With OFR2, we obtain for chromium ditelluride (Pnnm) (remark: not the ground state) a magnetic moment of 0.00 μB/atom. Measurements on CrTe2 (P-3m1) find a saturation moment per atom of 0.5667 μB.
With r2SCAN+rVV10, we obtain for ordered NiBr0.5Cl1.5 (P-1) (P-1-ordered, unlike-pair fraction 50%) a volume of 20.9 Å³/atom.